DFT results

r2SCAN+rVV10 run on Ga2Al2N3As [P3m1], +2% uniaxial strain along [11-20] finished: density of states within about 0.2 eV of the Fermi level = 0.122 states/eV per atom
HSE06@PBE run on K2PdBr4 [P4/mmm, no. 123] finished: computed band gap = 2.6 eV [experiment: optical gap 1.82 eV (single crystal, 8 K, optical absorption)]
LDA run on face-centered cubic Pd finished: bulk modulus = 235 GPa [experiment: bulk modulus 193.1 GPa (fcc, 298 K, derived from single-crystal elastic constants)]
LAK run on AgLaO2 [R-3m] finished: computed smallest direct gap = 3.420 eV
PET-OMat-S (machine-learned potential) run on TlCdLaMoO6 [F-43m, no. 216] finished: lowest optical phonon at the zone centre (negative if imaginary) = -235.6 cm⁻¹
LDA run on YGa2AlAs4 [Pm, no. 6] finished: volume = 25 Å³ per atom
PBEsol run on ordered In0.75Ga0.25P0.25As0.75 [R3m, no. 160], +3% strain along [11-20], no Poisson relaxation finished: mean distance to the nearest neighbour = 2.559 Å, shortest distance from As to its first shell of neighbours = 2.466 Å, longest distance from As to its first shell of neighbours = 2.641 Å
PBE run on YAgO2 [P63/mmc], +3.6% biaxial strain in the (0001) plane finished: volume = 18 Å³ per atom